Compound; Space group; Theory; Result; measured
anti-K2NiF4-type Ca4As2O; -; HSE; "theoretical smallest valence-to-conduction band separation at the same k-point 2.19 eV; theoretical SOC-corrected band gap 1.84 eV"; -
Ba2GeTe2Se2; P2_1/m; HSE; "theoretical smallest valence-to-conduction band separation at the same k-point 1.57 eV; theoretical SOC-corrected band gap 1.41 eV"; -
MgZn2S3; Cmc21; HSE; theoretical smallest valence-to-conduction band separation at the same k-point 3.88 eV; -
α-Ga4GeO8; C2/m; HSE; "theoretical smallest valence-to-conduction band separation at the same k-point 4.27 eV; theoretical SOC-corrected band gap 4.25 eV"; -
beta-K2SO4-type barium orthosilicate; -; HSE; "theoretical smallest valence-to-conduction band separation at the same k-point 6.42 eV; theoretical SOC-corrected band gap 6.42 eV"; -
m-zirconia; -; HSE; theoretical smallest valence-to-conduction band separation at the same k-point 5.26 eV; smallest direct gap 5.3 eV (monoclinic, electron energy loss spectroscopy)
CaMg5As4; P-3m1; HSE; theoretical smallest valence-to-conduction band separation at the same k-point 1.99 eV; -
YSc3O6; Ia-3; r²SCAN; theoretical smallest valence-to-conduction band separation at the same k-point 4.24 eV; -